Task: estimate the MACE-MPA-0 (machine-learned potential) result for hafnium tantalum niobium carbide (HfTa3Nb2C6) (P3m1).
Answer: frequency of the lowest Γ-point optical mode (negative values denote imaginary frequencies) 74.54 cm-1

Q: What does HSE12s give for strontium lead selenide (Sr2PbSe3) (P-3m1)?
A: The calculated direct band gap is 2.379 eV.

Q: What does GFN1-xTB (tight binding) give for gallium aluminum arsenide (GaAl2As3) (P31m)?
A: The C44 is 23.40 GPa, the VRH Poisson's ratio is 0.301, the theoretical Vickers hardness (Hv, empirical model) is 4.399 GPa, the polycrystalline P-wave velocity is 4.878 km s⁻¹, the vt (polycrystal) is 2.602 km s⁻¹ and the elastic-constant Debye temperature TD is 306.9 K.

Q: What does DFT-PBEsol give for the Zn-In-Al compound ZnInAl3 (Cm)?
A: The unit cell dimension a is 5.651 angstrom, the unit-cell parameter b is 5.647 angstrom, the unit-cell edge length c is 6.591 angstrom, the crystal density is 4.563 g/cm³, the average nearest-neighbour interatomic distance is 2.641 angstrom and the avg. distance from Zn to its 5 NNs is 2.582 angstrom.

Task: estimate the DFT-r2SCAN result for the Hf-Au compound HfAu (Pmma).
Answer: atomic volume 19.1 Å3/atom

Q: What does vdW-DF3-opt2 give for Ga2InNSbAs (Cm) (remark: doubtful: it includes the strain energy of another functional's geometry)?
A: The mixing energy relative to Ga2InNSb2 and Ga2InNAs2 in the Imm2 structure is 14.29 meV atom⁻¹.

Task: estimate the DFT-r2SCAN result for the Ir-Zn-Al compound Ir2ZnAl (I4/mmm).
Answer: DOS near EF (about ±0.4 eV) 0.273 states/eV per atom and maximum zone-centre phonon frequency ω_max of the modelled cell 332.3 cm-1

Q: What does HSE12 give for Ga2AlPAs2 (Imm2)?
A: The calculated direct band gap is 2.318 eV.

Q: What does optB88-vdW give for lanthanum aluminum sulfide (La3AlS) (Pm-3m)?
A: The atomic volume is 32.8 Å3/atom.

Q: What does DD-r2SCANH give for In3Al4P4As3 (R3m)?
A: The calculated electronic band gap is 1.79 eV.

Q: What does DFT-PBEsol give for lithium vanadium fluoride (LiVF6) (Fm-3m)?
A: The atomic volume is 13.8 Å3/atom.

Q: What does GW (G0W0 from HSE06) give for 2H-tungsten(IV) selenide (+3% biaxial strain in the (0001) plane)?
A: The calculated direct band gap is 1.683 eV.
Measurements on unstrained WSe2 (P63/mmc) find a smallest direct gap of 1.69 eV (0 K, reflectance of the A exciton).

Task: estimate the vdW-DF2 result for zirconium tin oxide (ZrSn5O3) (P31m) (remark: doubtful).
Answer: DOS near EF (about ±0.2 eV) 0.546 states/eV per atom

Q: What does MACE-MPA-0 (machine-learned potential) give for Si4GeSn3 (Pmm2) (-0.8% biaxial strain in the (010) plane)?
A: The energy difference ΔE with respect to the unstrained lattice is 1.047 meV atom⁻¹ and the average in-plane stress (tensile positive) is -0.810 GPa.

Q: What does DFT-PBEsol give for Sc2TiNb3Mo3Ga3 (Cmm2) (remark: doubtful: it relaxed to a cell whose proportions differ from the given one's by over 8%)?
A: The atomic volume is 16.6 Å3/atom.

Task: estimate the PET-MAD-S 1.6 (machine-learned potential) result for AgCuZnGeS4 (I-4).
Answer: G_VRH 24.08 GPa, E_Hill 64.77 GPa, C11 87.31 GPa, C12 60.18 GPa, C13 59.25 GPa and C33 93.60 GPa